Calculated properties

When unstrained AgAlS2 (P3m1) is measured, the volume is 18.14 Å³/atom (diffraction). PET-OMAD-S+D3(BJ) (machine-learned potential) predicts that silver thioaluminate in Pna2_1, No. 33 (+3% [001] uniaxial strain) has a volume per atom of 20.3 Å³/atom.
DFT (r2SCAN) gives TaNbCo4 in P63mc a volume per atom of 13.0 Å³/atom.